DFT results

[HSE06] double perovskite MgLa₂TiO₆, O-site Si (SiO) (site 3 of 3), substituted fraction x = 1/24: theoretical max. energy gap near E_F = 2.053 eV, theoretical energy separation between the highest filled and lowest empty states = 1.690 eV, total magnetization of the cell = 2 μB, highest spin moment of any atom = 0.626 μB
[HSEsol] ZrSn₃S₄Se₄ in C2/m, monoclinic: theoretical max. energy gap near E_F = 0.723 eV, theoretical energy separation between the highest filled and lowest empty states = 0.723 eV
[DD-RSH-CAM] Hg₃AsS₄Cl in P6₃mc, hexagonal, Cl-site I (ICl), substituted fraction x = 1/4: theoretical max. energy gap near E_F = 2.941 eV, theoretical energy separation between the highest filled and lowest empty states = 2.941 eV [measured: Hg3AsS4Cl (P63mc): optical gap 2.41 eV (taken as an indirect gap, at room temperature, from a Tauc plot of absorption, on a single crystal)]
[SCAN] W₂CrSe₄Te₂ in P3m1, trigonal (remark: not the ground state; doubtful): theoretical max. energy gap near E_F = 0.735 eV, theoretical energy separation between the highest filled and lowest empty states = 0.735 eV
[LDA] MgCdSTe in P3m1, Se substituting for Te (site 1 of 3), 1 in 12: theoretical max. energy gap near E_F = 0.434 eV, theoretical energy separation between the highest filled and lowest empty states = 0.434 eV
[rSCAN] Ge9Si7 in Cm, neutral Si vacancy (site 1 of 7), 48-atom cell: theoretical max. energy gap near E_F = 0.318 eV, theoretical energy separation between the highest filled and lowest empty states = 0.000 eV
[TM] Sr4GeSeI2 in P2/m, neutral Se vacancy, 32-atom cell: theoretical max. energy gap near E_F = 0.227 eV, theoretical energy separation between the highest filled and lowest empty states = 0.227 eV
[HSE06] MgCd6ZnSe8 in I-4m2, neutral Cd vacancy, 32-atom cell (remark: doubtful: the moment doesn't fit the electron count, so bands are partly filled on this k-mesh): theoretical max. energy gap near E_F = 1.311 eV, theoretical energy separation between the highest filled and lowest empty states = 0.000 eV, total magnetization of the cell = 1.75 μB, highest spin moment of any atom = 0.300 μB
[GFN1-xTB (tight binding)] GeSi₆ in I4₁/amd, tetragonal: theoretical max. energy gap near E_F = 0.374 eV, theoretical energy separation between the highest filled and lowest empty states = 0.374 eV
[PBEsol] Cd₂ZnTe₃ in P1, triclinic: theoretical max. energy gap near E_F = 0.777 eV, theoretical energy separation between the highest filled and lowest empty states = 0.777 eV
[HSE06+D3(BJ)] VIn15Se16 in P3m1: theoretical max. energy gap near E_F = 1.232 eV, theoretical energy separation between the highest filled and lowest empty states = 1.232 eV, highest spin moment of any atom = 2.030 μB
[HSE06] ZnSnPAs in I2₁2₁2₁, orthorhombic, Zn-site Cd (CdZn), substituted fraction x = 1/8: theoretical max. energy gap near E_F = 1.091 eV, theoretical energy separation between the highest filled and lowest empty states = 1.091 eV
[PBEsol] chalcopyrite AgAlTe₂, Al-site vanadium, substituted fraction x = 1/8: theoretical max. energy gap near E_F = 0.434 eV, theoretical energy separation between the highest filled and lowest empty states = 0.434 eV [measured: undoped AgAlTe2 (chalcopyrite, I-42d): band gap 2.27 eV (direct)]
[HSE06] SnGe₂Si₅ in Pmm2, orthorhombic, Ge-site C (CGe) (site 2 of 2), substituted fraction x = 1/8: theoretical max. energy gap near E_F = 0.575 eV, theoretical energy separation between the highest filled and lowest empty states = 0.575 eV
[r2SCAN] TiPdGe in F4̄3m, cubic, neutral missing Ti atom (VTi), 48-atom supercell: theoretical max. energy gap near E_F = 0.368 eV, theoretical energy separation between the highest filled and lowest empty states = 0.000 eV
[HSE06] Ba₄Sr₂O₅N in P1, triclinic, intermediate pair configuration (remark: doubtful): theoretical max. energy gap near E_F = 1.681 eV